ordered Ba0.5Sr0.5Tl2Se2 (space group P2/m, no. 10) / N12 (remark: doubtful: it includes the strain energy of another functional's geometry) / formation energy: -0.92 eV per atom
As4Te3 (space group R-3m, no. 166), -1.6% equibiaxial strain in (0001) / DFT-PBEsol (remark: doubtful: it relaxed to a cell whose proportions differ from the given one's by over 8%) / volume: 24.5 Å³ per atom
Ba3Al2In4 (space group C2/m) / HSEsol / density of states within about 0.2 eV of the Fermi level: 0.377 states/eV per atom
Ga3In3N3PAs2 (space group P1, no. 1), at p = 4.5 GPa / r2SCAN-L / density of states within about 0.4 eV of the Fermi level: 0.148 states/eV per atom
KBaMo6Se6 (space group P-6) / DFT-r2SCAN / volume: 22.9 Å³ per atom
Pb2CdBeTe4 (space group P3m1) / r2SCANh / computed band gap: 1.12 eV
WPt5 intermetallic (space group P4/mmm, no. 123), at p = 4 GPa / OFR2 / density of states within about 0.2 eV of the Fermi level: 1.164 states/eV per atom
gupeiite (triiron silicide) / r2SCAN+rVV10 / formation energy: -0.23 eV per atom [lab value: formation enthalpy -93.8 kJ/mol (298 K)]
Cd7S5SeTe (space group R3m, no. 160), at p = 4.5 GPa / DFT-r2SCAN / lattice constant a: 3.869 Å / lattice constant c: 66.92 Å / density: 6.626 g/cm³ / mean distance to the nearest neighbour: 2.717 Å / shortest distance from Cd to its first shell of neighbours: 2.685 Å / longest distance from Cd to its first shell of neighbours: 2.941 Å
MgSnS3 (space group R-3) / BEEF-vdW (remark: doubtful: it includes the strain energy of another functional's geometry) / formation energy: -0.81 eV per atom
ordered Ta0.5Nb0.5W (space group Pmmm, no. 47), +3% (001) biaxial strain, out-of-plane dimension fixed / DFT-r2SCAN / density of states within about 0.2 eV of the Fermi level: 0.796 states/eV per atom / mean Fermi velocity: 5.986 10⁵ m/s / energy relative to the unstrained cell: 47.16 meV/atom / mean in-plane stress, positive in tension: 14.26 GPa
Sb3S3O (space group P63/m, no. 176) / MACE-MPA-0 (machine-learned potential) (remark: without LO-TO splitting) / highest zone-center phonon frequency: 452 cm⁻¹
lithium manganese tin selenide Li2MnSnSe4 (space group I-4, no. 82), +3% equibiaxial strain in (110) / PET-OMat-S (machine-learned potential) / volume: 26.9 Å³ per atom
cubic antiperovskite Ca3GeO (space group Pm-3m), +1% biaxial strain in the (001) plane / PET-OMAD-S (machine-learned potential) / volume: 20.7 Å³ per atom [lab value: unstrained Ca3GeO (Pm-3m): volume 21.14 Å³/atom (diffraction)]
C6H18SSi2 (space group C2/c, no. 15), at p = 6 GPa / PET-MAD-S 1.6+D3(BJ) (machine-learned potential) / volume: 7.4 Å³ per atom [lab value: C6H18SSi2 (C2/c) at ambient pressure: volume 10.43 Å³/atom (100 K, diffraction)]
LaCoZn6 intermetallic (space group P4/mmm, no. 123) / PET-OMat-S (machine-learned potential) (remark: not the ground state; without LO-TO splitting) / highest zone-center phonon frequency: 215 cm⁻¹